| Crystal | Space group | Method | Remark | Result | experimental value |
|---|---|---|---|---|---|
| CuVO3F | P-1 | r2SCAN | - | highest phonon frequency 1038 cm-1; highest longitudinal phonon frequency at gamma 1038 cm-1; mean phonon frequency 372 cm-1; Debye temperature of the mean phonon frequency 713 K; widest phonon gap 120 cm-1; zero point energy 69.1 meV/atom | - |
| NiPdSi2 | P21/m | r2SCAN | - | highest phonon frequency 411 cm-1; mean phonon frequency 232 cm-1; Debye temperature of the mean phonon frequency 445 K; widest phonon gap 0 cm-1; zero point energy 43.2 meV/atom; isochoric specific heat at 298 K 0.401 J/(g K) | - |
| orthorhombic NiBi3 | Pnma, orthorhombic | r2SCAN+rVV10 | - | highest phonon frequency 209 cm-1; mean phonon frequency 88 cm-1; Debye temperature of the mean phonon frequency 168 K; widest phonon gap 33 cm-1; zero point energy 16.3 meV/atom; isochoric specific heat at 298 K 0.143 J/(g K) | Debye temperature = 127.8 K (orthorhombic, ceramic, calorimetric, low-temperature specific heat fit) |
| monoclinic Y4Fe3B6 | C2/m, monoclinic | r2SCAN | - | highest phonon frequency 841 cm-1; mean phonon frequency 375 cm-1; Debye temperature of the mean phonon frequency 720 K; widest phonon gap 151 cm-1; zero point energy 69.8 meV/atom; isochoric specific heat at 298 K 0.409 J/(g K) | - |
| monoclinic LiFeP2O7 | P21, monoclinic | r2SCAN+U | - | highest phonon frequency 1251 cm-1; highest longitudinal phonon frequency at gamma 1242 cm-1; mean phonon frequency 507 cm-1; Debye temperature of the mean phonon frequency 972 K; widest phonon gap 151 cm-1; zero point energy 94.2 meV/atom | - |
| tetragonal BiCrSnO6 | P42nm, tetragonal | r2SCAN+U | may be too low, without LO-TO splitting | highest phonon frequency 733 cm-1 | - |
| triclinic Sc4Ti3O12 | P1, triclinic | r2SCAN | - | highest phonon frequency 805 cm-1; highest longitudinal phonon frequency at gamma 805 cm-1; mean phonon frequency 385 cm-1; Debye temperature of the mean phonon frequency 738 K; widest phonon gap 0 cm-1; zero point energy 71.6 meV/atom | - |
| SeO2 | P212121 | r2SCAN+rVV10 | - | highest phonon frequency 975 cm-1; highest longitudinal phonon frequency at gamma 975 cm-1; mean phonon frequency 359 cm-1; Debye temperature of the mean phonon frequency 689 K; widest phonon gap 169 cm-1; zero point energy 66.8 meV/atom | - |
| orthorhombic BiAuO3 | Pbcm, orthorhombic | r2SCAN | - | highest phonon frequency 662 cm-1; mean phonon frequency 291 cm-1; Debye temperature of the mean phonon frequency 558 K; widest phonon gap 41 cm-1; zero point energy 54.1 meV/atom; isochoric specific heat at 298 K 0.225 J/(g K) | - |
| trigonal ZnS | P3m1, trigonal | r2SCAN | - | highest phonon frequency 343 cm-1; highest longitudinal phonon frequency at gamma 343 cm-1; mean phonon frequency 213 cm-1; Debye temperature of the mean phonon frequency 409 K; widest phonon gap 65 cm-1; zero point energy 39.6 meV/atom | ZnS (phase not stated): zone-centre LO phonon = 351 cm⁻¹ (Raman scattering), Debye temperature = 336 K (from elastic constants extrapolated to 0 K) |
| rhombohedral RbHoSe2 | R-3m, rhombohedral | r2SCAN+rVV10 | - | highest phonon frequency 204 cm-1; highest longitudinal phonon frequency at gamma 204 cm-1; mean phonon frequency 114 cm-1; Debye temperature of the mean phonon frequency 218 K; widest phonon gap 0 cm-1; zero point energy 21.2 meV/atom | - |
| rhombohedral InSnTe | R-3m, rhombohedral | r2SCAN+rVV10 | Its ground state's k-mesh showed a far wider gap than its calculated bands have, so these runs had an insulator's smearing and k-points, and their numbers may be far off; may be too low, without LO-TO splitting | highest phonon frequency 203 cm-1 | - |
| Ge2O3 | R-3 | r2SCAN+rVV10 | - | highest phonon frequency 736 cm-1; highest longitudinal phonon frequency at gamma 736 cm-1; mean phonon frequency 385 cm-1; Debye temperature of the mean phonon frequency 739 K; widest phonon gap 33 cm-1; zero point energy 71.7 meV/atom | - |
| rhombohedral ZnIn4P4S | R3m, rhombohedral | r2SCAN+rVV10 | - | highest phonon frequency 366 cm-1; highest longitudinal phonon frequency at gamma 366 cm-1; mean phonon frequency 205 cm-1; Debye temperature of the mean phonon frequency 393 K; widest phonon gap 58 cm-1; zero point energy 38.1 meV/atom | - |
| tetragonal BiInNbO6 | P42nm, tetragonal | r2SCAN | has imaginary modes; may be too low, without LO-TO splitting | highest phonon frequency 767 cm-1 | - |
| triclinic UH12C8O6 | P-1, triclinic | r2SCAN+rVV10 | - | highest phonon frequency 3096 cm-1; highest longitudinal phonon frequency at gamma 3096 cm-1; mean phonon frequency 1108 cm-1; Debye temperature of the mean phonon frequency 2126 K; widest phonon gap 1409 cm-1; zero point energy 206.1 meV/atom | - |